Calculated properties

rock-salt rubidium chloride by r²SCAN → atomic volume 36.1 A^3/atom; vs lab value: volume 35.63 Å³/atom (diffraction)
PdPtTe2 (space group Pmmm, #47), -1.5% axial strain in the [001] direction by GGA-PBEsol → atomic volume 26.7 A^3/atom
CoP (space group P63/mmc) by DFT-LDA → atomic volume 11.3 A^3/atom; vs lab value: CoP (Pnma): volume 11.66 Å³/atom (diffraction)
Sn2Sb2Te5 (space group P-1, #2), P-1 atomic arrangement with 50% mixed pairs by GGA-PBEsol → atomic volume 32.5 A^3/atom